Compound, Symmetry, Case, Theory, Remark, Result, measured
Bi₂Ge₂O₇, C2/m, P = 12 GPa, evGW0@PBEsol, -, theoretical minimum direct band gap 3.663 eV, -
BiAlO₃, R-3, -, B1WC, -, theoretical energy band gap 4.2 eV, -
Cs₂PbMnBr₆, P-3m1, -, DFT (PBEsol), doubtful: two programs disagree under PBEsol, mean atomic volume 36 Å3/atom, -
alpha-Pt₂Si, -, "(100) biaxial strain, ε = +2.4%", AM05, without LO-TO splitting, highest phonon wavenumber at q = 0 (without LO–TO splitting) 338 cm⁻¹, -
La4O, Pm-3m, "-2.4% biaxial strain in the (110) plane, other dimensions held", PET-OMat-S (machine-learned potential), without LO-TO splitting, highest phonon wavenumber at q = 0 (without LO–TO splitting) 295 cm⁻¹, -
TiZn5, Cmmm, -, DFT-LDA, -, average DOS within approximately ±0.2 eV of the Fermi level 0.454 states/eV per atom, -
YAgO₂, P2/m, -, r2SCAN meta-GGA, -, frequency of the lowest Γ-point optical mode (negative values denote imaginary frequencies) -97.49 cm⁻¹; average high-frequency dielectric constant 4.673; polarization-averaged long-wavelength refractive index 2.162, -
alpha′-Ag₃In, Pm-3m, shear strain of +3.6% between the [110] and [001] directions, DFT-LDA, -, frequency of the lowest Γ-point optical mode (negative values denote imaginary frequencies) 98.12 cm⁻¹, -
MnPdNi10, C2/m, -, DFT (PBEsol), -, bulk modulus B 218 GPa, -
Ga₃Al₂PSb₄, R3m, -, DFT (PBEsol), -, average DOS within approximately ±0.2 eV of the Fermi level 0.040 states/eV per atom, -
NbW2Mo5, I4/mmm, -, PET-OMAD-S (machine-learned potential), -, ΔHf 0.0 eV/atom, -
rock-salt InP, -, -, HISS, -, mean atomic volume 20 Å3/atom, InP (F-43m): volume 25.27 Å³/atom (diffraction)